[PBEsol] WZ InP, uniaxial strain ∥ [0001]: +1.5%: effective mass of electrons = 0.05 m₀; vs expt.: InP (P63mc): electron mass = 0.078 m_e (nanostructure, along c, magneto-photoluminescence up to 29 T)
[PBEsol] Sc3YB2N6 (Cm), biaxially strained by -1% in the (100) plane: effective mass of electrons = 1.19 m₀
[LDA] Zr2GeSiO8 (P-4m2), biaxially strained by +1.5% in the (100) plane: effective mass of electrons = 0.72 m₀
[WC] SnSi2O6 (C2): effective mass of electrons = 0.58 m₀
[revPBE+D3(BJ)] CsAgCl2 (Cmcm): effective mass of electrons = 0.41 m₀
[PBE] fresnoite (Ba2TiSi2O8), +4.5% biaxial strain in (001), no Poisson relaxation (remark: doubtful): effective mass of electrons = 3.19 m₀
[TPSS] Hf3Se5S, sheet, +2.4% biaxial strain in its plane: effective mass of electrons = 0.41 m₀
[optB88-vdW] cubic BaTiO3 (Pm-3m), -1.5% biaxial strain in the (001) plane: effective mass of electrons = 0.58 m₀; vs expt.: unstrained BaTiO3 (phase not stated): electron mass = 10 m_e (smallest effective mass, slightly oxygen-deficient)